DFT results

PET-OMat-S (machine-learned potential) run on Pb6S2Se3Te [#12] (remark: without LO-TO splitting) finished: top optical phonon = 172 cm⁻¹
HSE06 run on AlB3P2Sb2 [Cmm2], at 3 GPa (remark: without LO-TO splitting) finished: top optical phonon = 666 cm⁻¹
MACE-MPA-0 (machine-learned potential) run on Sn3Pb2Si3 [Amm2], at 3 GPa (remark: without LO-TO splitting) finished: top optical phonon = 373 cm⁻¹
GFN1-xTB (tight binding) run on MoS2Se6W3 [#156], (0001) biaxial strain, ε = +0.75% (remark: doubtful: it relaxed to a cell whose proportions differ from the given one's by over 8%; without LO-TO splitting) finished: top optical phonon = 430 cm⁻¹
PBEsol run on Sc2ZrTiAg8 [I4/mmm] (remark: without LO-TO splitting) finished: top optical phonon = 241 cm⁻¹
r2SCAN run on CSi7 [#38], +3.38% [100]/[001] shear strain (remark: without LO-TO splitting) finished: top optical phonon = 629 cm⁻¹
PBEsol run on AlCd2CuS4 [#82] (remark: without LO-TO splitting) finished: top optical phonon = 432 cm⁻¹
PET-MAD-S 1.6 (machine-learned potential) run on C4GePb2Si2Sn [#1], under uniaxial strain of +1% in the [001] direction (remark: without LO-TO splitting) finished: top optical phonon = 725 cm⁻¹
PBEsol run on Ga2Ir2MgY [#164], (0001) biaxial strain, ε = -2% (remark: without LO-TO splitting) finished: top optical phonon = 326 cm⁻¹
HSE06 run on Ag2HgGeS4 [I-42m], -1% biaxial strain in the (001) plane (remark: without LO-TO splitting) finished: top optical phonon = 387 cm⁻¹
r2SCAN run on CsSe2Y [#166] (remark: without LO-TO splitting) finished: top optical phonon = 205 cm⁻¹
r2SCAN run on SrZrSi2O7 [C2] (remark: without LO-TO splitting) finished: top optical phonon = 979 cm⁻¹
GFN1-xTB (tight binding) run on Ge3Si2C [P3m1], +0.5% biaxial strain in the (10-10) plane (remark: without LO-TO splitting) finished: top optical phonon = 696 cm⁻¹
PBEsol run on CsInTe2 [C2] (remark: without LO-TO splitting) finished: top optical phonon = 195 cm⁻¹
AM05 run on AlV3 [#123] (remark: without LO-TO splitting) finished: top optical phonon = 334 cm⁻¹
r2SCAN run on AgInTe2 [#122], +2.25% axial strain along [110] at fixed cross-section (remark: without LO-TO splitting) finished: top optical phonon = 159 cm⁻¹ [measured: unstrained AgInTe2 (I-42d): highest zone-centre phonon 168 cm⁻¹ (far-infrared reflectivity)]
vdW-DF2 run on Au2GaSr [#166] (remark: doubtful: it relaxed to a cell whose proportions differ from the given one's by over 8%; without LO-TO splitting) finished: top optical phonon = 110 cm⁻¹
EAM (force field) run on TiCu3 [Pmmn], -3% uniaxial strain along [010], other dimensions held (remark: without LO-TO splitting) finished: top optical phonon = 302 cm⁻¹
PBEsol run on Ge4SiSn5 [#44], at a pressure of 4 GPa (remark: without LO-TO splitting) finished: top optical phonon = 356 cm⁻¹
r2SCAN run on F6GaIn2Na [#166] (remark: without LO-TO splitting) finished: top optical phonon = 522 cm⁻¹
r²SCAN+D3(BJ) run on HRhS2 [#31] (remark: without LO-TO splitting) finished: top optical phonon = 2609 cm⁻¹
PBEsol run on Ba2O5Sc2 [#12] (remark: without LO-TO splitting) finished: top optical phonon = 606 cm⁻¹
PBEsol run on Pb2InO3F [P4/nmm] (remark: without LO-TO splitting) finished: top optical phonon = 635 cm⁻¹
PBEsol run on hexagonal Co2Ge (remark: without LO-TO splitting) finished: top optical phonon = 324 cm⁻¹